First-principles data

With PW91, we obtain for ordered Na₀.₅Li₀.₅MgVO₄ (Amm2, orthorhombic) (remark: doubtful: it includes the strain energy of another functional's geometry) a ΔHf of -2.5 eV/atom.

Calculations on YPtGa₃ (I-4m2, tetragonal) with MACE-MPA-0 (machine-learned potential) yield a ΔHf of -0.7 eV/atom.

With DFT-LDA, we obtain for potassium plumbate (K₂PbO₃) (Cmcm, orthorhombic) (remark: doubtful: it includes the strain energy of another functional's geometry) a ΔHf of -1.5 eV/atom.

Calculations on ordered Sn₀.₂₅Ge₀.₂₅Si₀.₅O₂ (P1, triclinic) with PW91 (remark: doubtful: it includes the strain energy of another functional's geometry) yield a ΔHf of -2.1 eV/atom.

Calculations on a 2D sheet of MoSeTe (P6₃mc, hexagonal) (1 layer) with PBE+D3(BJ) yield a ΔHf of -0.3 eV/atom.

With PET-MAD-S 1.6 (machine-learned potential), we obtain for W4Sn3MoS16 (P-6m2) (remark: doubtful: it includes the strain energy of another functional's geometry) a ΔHf of -0.5 eV/atom.

With PET-MAD-S 1.6+D3(BJ) (machine-learned potential), we obtain for β-potassium bismuth sulfide a ΔHf of -1.0 eV/atom.

With DFT-LDA, we obtain for Sb₂Se₂Te (R3m, rhombohedral) (remark: doubtful: it includes the strain energy of another functional's geometry) a ΔHf of -0.2 eV/atom.

Calculations on RuNiCu₃ (I4mm, tetragonal) with DFT-LDA (remark: doubtful: it includes the strain energy of another functional's geometry) yield a ΔHf of 0.2 eV/atom.

Calculations on Na2ZnGeO4 (C2221) with SCAN (remark: doubtful: it includes the strain energy of another functional's geometry) yield a ΔHf of -1.9 eV/atom.

With PET-MAD-S 1.6 (machine-learned potential), we obtain for ordered Si₀.₇₅Ge₀.₂₅PBr (C2, monoclinic) (remark: doubtful: it includes the strain energy of another functional's geometry) a ΔHf of -0.1 eV/atom.

Calculations on Ba₂SO₅ (C2/m, monoclinic) with PW91 yield a ΔHf of -2.3 eV/atom.

With GGA-PBE, we obtain for Na₃TlTe₃ (Pm-3m, cubic) a ΔHf of -0.5 eV/atom.

Calculations on TaNbW₃ (I4mm, tetragonal) with GGA-PBE yield a ΔHf of -0.1 eV/atom.

With rev-vdW-DF2, we obtain for a 2D sheet of CoBi₂Se₄ (R-3m, rhombohedral) (1 layer) a ΔHf of -0.2 eV/atom.

Calculations on ordered Hf₀.₂₅Zr₀.₇₅SiSe₀.₅S₀.₅ (I4mm, tetragonal) with GGA-PBEsol yield a ΔHf of -1.2 eV/atom.

Calculations on Ca₂Cd₂SbAsI₂ (Fmm2, orthorhombic) with MS2 yield a ΔHf of -0.7 eV/atom.

Calculations on a 2D sheet of LiFeI₄ (C2/m, monoclinic) (1 layer) with rev-vdW-DF2 yield a ΔHf of -0.7 eV/atom.

When ThSiO4 (I41/amd) is measured, the formation enthalpy is -2144 kJ/mol (powder, 298 K, oxide melt solution calorimetry). Calculations on thorium silicate (ThSiO₄) (I4₁/amd, tetragonal) with r²SCAN+D3(BJ)-ATM yield a ΔHf of -3.7 eV/atom.

With GGA-PBE, we obtain for Ni₃Cu₃Sn₂ (P-6m2, hexagonal) a ΔHf of 0.0 eV/atom.

Calculations on La2Au6SnSiAl2 (C2/m) with PET-OMAD-S (machine-learned potential) yield a ΔHf of -0.6 eV/atom.

Calculations on Hf₂Ti₂NbC₃N₂ (Imm2, orthorhombic) with SevenNet-0 (machine-learned potential) yield a ΔHf of -1.2 eV/atom.

Calculations on Sc3GaAlN5 (Cm) with GGA-PBEsol yield a ΔHf of -1.5 eV/atom.

Calculations on ordered W₀.₅Mo₀.₅S₂ (C2/m, monoclinic) with PET-OMat-S (machine-learned potential) (remark: doubtful: it includes the strain energy of another functional's geometry) yield a ΔHf of -0.8 eV/atom.